[DFT (PBEsol)] TaBGe₂ (space group R3m, No. 160), with the lattice vectors of VBGe₂: calculated VBM–CBM gap = 0.0 eV
[DFT (PBEsol)] Hg2STe (space group P3m1), -0.5% biaxial strain in the (0001) plane: ε⊥ (normal to the (0001) plane) = 0.412 %
[SCAN] Al₃BN₄ (space group P3m1, No. 156), under 2 GPa: calculated minimum direct band gap = 5.190 eV
[DFT (PBE)] InGa₃P₄ (space group Pm, No. 6): density = 4.190 g cm⁻³, average nearest-neighbour interatomic distance = 2.402 Å, cell parameter a = 6.524 Å, b = 3.958 Å, c = 6.873 Å, conventional unit cell angle β = 90.00 degrees
[RPBE] Ba2LaNbO6 (space group C2/m), +2% biaxial strain in the (001) plane, other dimensions held: calculated VBM–CBM gap = 3.1 eV
[r2SCAN meta-GGA] Hf₄CrCN₄ (space group R3m, No. 160), with the lattice vectors of Hf₄TiCN₄: calculated VBM–CBM gap = 0.0 eV
[EAM (force field)] L10 AuCu (space group P4/mmm, No. 123), ε_biax = -1% in the (001) plane (remark: without LO-TO splitting): top zone-centre optical mode = 214 cm⁻¹
[SevenNet-0+D3(BJ) (machine-learned potential)] SrPbHf2O6 (space group P4/mmm): formation energy = -3.1 eV per atom
[r2SCAN meta-GGA] GeSi₄C (space group Imm2, No. 44): density of states within about 0.2 eV of the Fermi energy = 0.024 states/eV per atom
[DFT (PBEsol)] GaAs: Voigt–Reuss–Hill shear modulus = 41.79 GPa, VRH-averaged elastic modulus E = 103.8 GPa, single-crystal elastic constant C11 = 106.0 GPa, single-crystal elastic constant C12 = 47.33 GPa, single-crystal elastic constant C44 = 52.96 GPa [experimental value: shear modulus 46.6 GPa, Young's modulus 119 GPa (single crystal), C11 118.8 GPa (single crystal, 298 K, adiabatic), C12 53 GPa, C44 59.4 GPa (at room temperature, on a single crystal)]
[WC] In₆SbBi₅ (space group Pmm2, No. 25) (remark: doubtful: it includes the strain energy of another functional's geometry): formation energy = 0.0 eV per atom
[DFT-LDA] corundum-type Ga₂O₃, +3% (0001) biaxial strain, out-of-plane dimension fixed: calculated VBM–CBM gap = 2.0 eV [experimental value: unstrained Ga2O3 (α, corundum, R-3c): band gap 5.1 eV]
[DFT (PBEsol)] Na₂CoNiO₄ (space group P3̄m1, No. 164), ε_biax = +1.6% in the (0001) plane: cell parameter a = 2.961 Å, c = 10.28 Å, density = 4.843 g cm⁻³, average nearest-neighbour interatomic distance = 2.055 Å, minimum distance from O to its nearest neighbors = 1.946 Å, maximum distance from O to its first-shell neighbors = 1.968 Å
[DFT (PBEsol)] Zn₃S₂Se (space group P3m1, No. 156), P3m1 atomic arrangement with 33% mixed pairs: mean atomic volume = 20 Å3/atom
[DFT-LDA] Na₅Cl₄I (space group P4/mmm, No. 123): calculated minimum direct band gap = 2.491 eV
[DFT (PBEsol)] AgNbO3 (space group Cmcm), +1% uniaxial strain along [001], other dimensions held: strain-induced change in total energy = 1.135 meV atom⁻¹, tension-positive uniaxial stress = 3.619 GPa